Computed values

1. (0 0 1)-oriented B1 ScS surface, 10.3 Å thin film: PET-OMAD-S (machine-learned potential) surface energy γ 0.61 J/m^2
2. monoclinic Na2Cu2TeO6 (space group C2/m, No. 12), neutral H interstitial defect, periodic cell with 33 atoms: PBEsol0 calculated energy of the lowest unoccupied state relative to the highest occupied state 2.034 eV, total magnetic moment per cell 1 Bohr magnetons, largest atomic spin magnetic moment 0.727 Bohr magnetons
3. monoclinic titanium tin nitride Ti5SnN6 (space group C2/m, No. 12), neutral Sn antisite on the Ti site (site 2 of 3), periodic cell with 24 atoms: DFT (PBE) average outward displacement of the defect's nearest neighbors 0.015 Å, maximum host-atom displacement 0.157 Å
4. monoclinic AlInPAs (space group Pm, No. 6): DFT (PBEsol) average distance between In and its 4 nearest neighbours 2.572 Å, average distance between Al and its 4 nearest neighbours 2.431 Å
5. (0 1 0)-oriented monoclinic GeSi2N4 surface (space group P21/m, No. 11), 4.4 Å thin film: PET-MAD-S 1.6 (machine-learned potential) surface energy γ 2.84 J/m^2
6. rhombohedral yttrium indium aluminum oxide Y2InAlO6 (space group R3, No. 146): SCAN V/N 12.3 Å^3/atom
7. (11-20)-oriented hexagonal tantalum phosphide TaP surface (space group P-6m2, No. 187), 16.4 Å thin film: SCAN (remark: doubtful: it includes the strain energy of another functional's geometry) surface energy γ 2.76 J/m^2
8. PtCoOSe (space group R3m): DFT (PBEsol) Fermi velocity averaged over the Fermi surface 3.299 10⁵ m/s
9. cubic Rb2SbBr6 (space group Fm-3m, No. 225): DFT (PBEsol) a 10.62 Å, mass density 4.280 g/cm³, average nearest-neighbor distance 2.919 Å, shortest interatomic distance 2.680 Å [experiment: a = 10.67 Å (K2PtCl6 type)]
10. trigonal HfTiSe2Te2 (space group P3m1, No. 156), As incorporated on the Se sublattice (next to 3 Hf), with 12.5% arsenic: DFT (PBE) density of states within about 0.4 eV of the Fermi energy 0.351 states/eV per atom
11. tetragonal B2SbAs (space group P-4m2, No. 115), neutral vacancy on the As sublattice, periodic cell with 32 atoms: DFT (PBE) (remark: doubtful) total magnetic moment per cell 0.999 Bohr magnetons
12. trigonal MoSTe (space group P3m1, No. 156), Sb incorporated on the Te sublattice (site 3 of 4), site fraction 1/12: DFT (LDA) (remark: doubtful: it includes the strain energy of another functional's geometry) energy of substitution 0.95 eV
13. MgZnO2 (space group Cmmm): DFT (PBEsol) calculated Eg (direct) 1.960 eV [experiment: MgZnO2 (alloy, P63mc): band gap 4.5 eV (film)]
14. Ga2Al3Sb4As (space group R3m), (11-20) surface, 8.7 Å film: DFT (PBE) surface energy γ 0.49 J/m^2
15. (11-20)-oriented rhombohedral Al4P2AsSb surface (space group R3m, No. 160), 4.1 Å thin film: r²SCAN+D3(BJ) ionization potential (IP) 5.88 eV
16. MoAl5 (space group P6322), (10-10) surface, 12.7 Å film: DFT (PBEsol) surface energy γ 2.13 J/m^2